Simulation summary

zinc blende CdTe in F-43m | GLLB-SC | calculated smallest direct gap: 1.450 eV; vs observed: band gap = 1.5 eV (bulk)
TiS2(110) surface in Pca2_1, 12.7 Å thick layer | HSE03 | calculated smallest direct gap: 1.238 eV
GaGeTe in R-3m | r2SCAN+D3(BJ) | calculated smallest direct gap: 0.309 eV
Sb2Se2Te in R3m, two-dimensional crystal, 1L | HSE03 | calculated smallest direct gap: 1.171 eV
YTeCl(11-20) surface in P6_3mc, 8.5 Å thick layer | HSE06@PBE | calculated smallest direct gap: 2.937 eV
Li2GeO3(100) surface in Cmc2_1, 14.4 Å thick layer | HSE06@PBE | calculated smallest direct gap: 5.592 eV; vs observed: bulk Li2GeO3 (Cmc21): optical gap = 6.0 eV
zinc-blende AlAs in F-43m | WC | calculated smallest direct gap: 2.012 eV; vs observed: smallest direct gap = 3.13 eV
thortveitite-type Sc2Si2O7(110) surface, 15.1 Å thick layer | AM05 | calculated smallest direct gap: 4.282 eV